Calculated properties

According to DFT (PBE), BaPbZr2O6 (Amm2) has a formation energy from the elements of -2.89 eV per atom.
Experimentally, unstrained ScAlO3 (Pnma) has a volume of 9.30 Å³/atom (293 K, diffraction). At the DFT-LDA level, scandium orthoaluminate (R32) (-1.5% biaxial strain in the (10-10) plane) shows a mean atomic volume of 9.6 Å3/atom.
According to DFT (r2SCAN), Mg2CoO3 (Immm) has a magnetic moment per atom of 0.00 μB per atom.
Experiment gives unstrained BaCl2 (Pnma) a static permittivity of 11.4 (298 K, at 60 MHz). According to DFT-LDA, cubic barium dichloride (Fm-3m) (+1% uniaxial strain along [001]) has a static k value of 6.9.